Calculated properties

PET-OMat-S (machine-learned potential) predicts that C15 ZrZn₂ has a lowest zone-centre optic mode frequency (negative when imaginary) of 101.3 cm^-1.
LDA gives C (carbon) [#166] (under biaxial strain of +2% in the (0001) plane) a V/N of 9.3 Å^3/atom. In experiments on unstrained C (Fd-3m), the volume is 5.67 Å³/atom (323 K, diffraction).
MACE-MPA-0 (machine-learned potential) predicts that CrMoB₂ [#119] has a G_VRH of 188.2 GPa, a polycrystalline Young's modulus (Hill) of 469.8 GPa, an elastic stiffness c11 of 523.0 GPa, an elastic stiffness c12 of 173.0 GPa, an elastic stiffness c13 of 220.8 GPa and an elastic stiffness c33 of 527.7 GPa.
GGA-PBEsol gives MoSiC₂ [#186] (under biaxial strain of -1% in the (101̄0) plane) a V/N of 11.4 Å^3/atom.